Calculated properties

Compound & Space group & System & Theory & Remark & Result & expt. \\
\hline
Hf2Sn(101) surface & No. 140 & - & r²SCAN & - & surface energy σ 1.58 J/m² & - \\
SrNi2Ge2 & I4/mmm & (103) surface, no spin & r²SCAN & - & work function φ 3.52 eV & - \\
ScTi2Pb & No. 63 & - & r²SCAN & - & E_form -0.33 eV atom⁻¹ & - \\
LaRh3PtB & No. 191 & - & r²SCAN & - & E_form -0.72 eV atom⁻¹ & - \\
Cu12Nb3SbTe16 & No. 217 & - & HSEsol & - & calculated band gap 0.53 eV & - \\
BaOsGa3 & Pm-3m & (110) surface & PBEsol & - & work function φ 3.86 eV & - \\
BaGa3Sn & I4mm & - & r²SCAN & - & E_form -0.47 eV atom⁻¹ & - \\
Hf6CO(0001) surface & No. 163 & - & r²SCAN+rVV10 & - & work function φ 4.33 eV & - \\
Ca2RuZn3 & No. 166 & - & r²SCAN & - & E_form -0.26 eV atom⁻¹ & - \\
TiV2O7(100) surface & No. 205 & - & r²SCAN+U & - & E_ads(H) on an anion -0.42 eV & - \\
Cu4Au3Al & No. 71 & - & r²SCAN & - & mass density 12.84 g/cm³; energy relative to competing phases 14 meV/atom; cohesive energy of the solid 3.82 eV atom⁻¹; total density of states (TDOS) at EF 0.24 per eV per atom & - \\
YC (yttrium monocarbide) & No. 225 & (100) surface plane & r²SCAN & - & work function φ 3.76 eV & - \\
Ba19Ga9N9 & No. 12 & - & r²SCAN+rVV10 & - & E_form -0.62 eV atom⁻¹ & - \\
WHg7As16 & No. 1 & - & HSE06 & - & calculated band gap 0.00 eV & - \\
CsSmSiS4 & No. 19 & - & HSE06 & - & average volume per atom 28.2 Å³ per atom & volume = 27.34 Å³/atom (diffraction) \\
Mg2ZnAs2 & Ibca & - & r²SCAN+rVV10 & - & magnetization M 0.00 Bohr magnetons per atom & - \\
Mg36FeIr17 & No. 123 & - & r²SCAN & - & calculated band gap 0.00 eV & - \\
TlSbSeS & No. 2 & - & an optimally tuned hybrid (PBE-based, with a spin-orbit correction) & - & calculated optimally tuned hybrid-functional separation between the lowest direct gap and the fundamental gap 0.20 eV & - \\
PtZn4 & I4/m & - & r²SCAN & - & modulus of elasticity in shear 53 GPa; Young's modulus (Y) 142 GPa & - \\
L12 ZrPt3(221) surface & No. 221 & - & r²SCAN & - & work function φ 4.54 eV & - \\
Mg2Al2O5(010) surface & No. 46 & - & r²SCAN+rVV10 & perhaps lowered by a distortion & surface energy σ 1.67 J/m² & - \\
Ti3GaN(011) surface & No. 63 & - & r²SCAN & - & surface energy σ 2.16 J/m² & - \\
rock-salt magnesium sulphide & No. 225 & - & r²SCAN & - & modulus of elasticity in shear 58 GPa; Young's modulus (Y) 139 GPa & - \\
GdCo2Si2 & No. 139 & - & r²SCAN & - & mass density 7.53 g/cm³; energy relative to competing phases -92 meV/atom; cohesive energy of the solid 5.29 eV atom⁻¹; total density of states (TDOS) at EF 0.40 per eV per atom & - \\
chalcopyrite lithium gallium telluride(110) surface & - & - & r²SCAN & on (110), C next to Ga, H to Te & E_ads(dissociated CH4, adjacent fragments, r2SCAN) 0.74 eV & - \\
CaVO2 & R-3m & (10-14) surface, on: cation & r²SCAN+U & - & adsorption energy ΔE_ads of O bound to a surface metal or metalloid ion -0.69 eV & - \\
Y6RuZn5 & No. 65 & - & r²SCAN & - & B0 72 GPa & - \\
Ti4Al & No. 74 & - & PBEsol & - & average volume per atom 16.1 Å³ per atom & - \\
ilmenite cadmium titanium oxide & - & - & r²SCAN+rVV10 & - & B0 176 GPa & CdTiO3 (phase not stated): bulk modulus = 214 GPa \\
BaLa2Ru & No. 166 & - & r²SCAN & - & surface energy of the most stable facet and termination 0.39 J/m² & - \\
VCrGeC & P-3m1 & (01-11) surface, no spin & PBEsol & - & surface energy σ 2.06 J/m² & - \\
alpha-BaSn(PO4)2 & - & Si_P & the study of a defect in DD-RSH-CAM (with r²SCAN's lattice and size correction) & - & DD-RSH-CAM donor ionization energy 7.40 eV; DD-RSH-CAM acceptor ionisation energy of the defect, measured from the valence band edge 3.25 eV; distance of the deepest charge transition level from the closer band edge, calculated with DD-RSH-CAM 3.25 eV & - \\